Ca$_2$InSbO$_6$ (C2/m, #12), (100) biaxial strain, ε = +1.6%; r²SCAN+D3(BJ)-ATM; computed smallest direct gap: 2.950 eV [experimental value: unstrained Ca2InSbO6 (P21/c): band gap 4.5 eV (powder, diffuse reflectance)]
rock-salt CaO (Fm-3m, #225); B3LYP; computed smallest direct gap: 6.060 eV [experimental value: smallest direct gap 6.88 eV (NaCl type, single crystal, 2 K, direct gap at X point)]
GaAl2N3 (Immm); DSH; computed smallest direct gap: 4.867 eV [experimental value: GaAl2N3 (alloy, P63mc): band gap 4.87 eV (film, optical transmittance and reflectance)]
ZnSiN2 (R-3m); TASK; computed smallest direct gap: 4.277 eV
TlGaF$_4$ (P4/mmm, #123); DD-RSH-CAM; computed smallest direct gap: 7.574 eV
Al$_3$B$_2$As$_5$ (I-4m2, #119); DD-r²SCANH; computed smallest direct gap: 1.371 eV
tetragonal SiS2 (I-42d), -0.5% uniaxial strain along [100]; HSE06 hybrid DFT; computed smallest direct gap: 4.328 eV
LaGaSe$_2$ (Pmn2$_1$, #31); HSE06 hybrid DFT; computed smallest direct gap: 2.227 eV
BeAl$_2$Te$_3$Se (P1, #1), +3% [100] uniaxial strain, lateral dimensions fixed; HISS; computed smallest direct gap: 2.747 eV
ordered In$_{0.25}$Al$_{0.75}$P$_{0.75}$Sb$_{0.25}$ (Pmm2, #25); GW (G0W0@r²SCAN); computed smallest direct gap: 1.762 eV
Li$_2$GeI$_4$ (C2/m, #12); HISS+SOC; computed smallest direct gap: 2.905 eV
ordered Ge$_{0.375}$Si$_{0.625}$ (R3m, #160), uniaxial strain ε = +1.6% along [0001]; HSE06 hybrid DFT; computed smallest direct gap: 1.550 eV; energy relative to the unstrained cell: 2.980 meV/atom; uniaxial stress, positive in tension: 2.822 GPa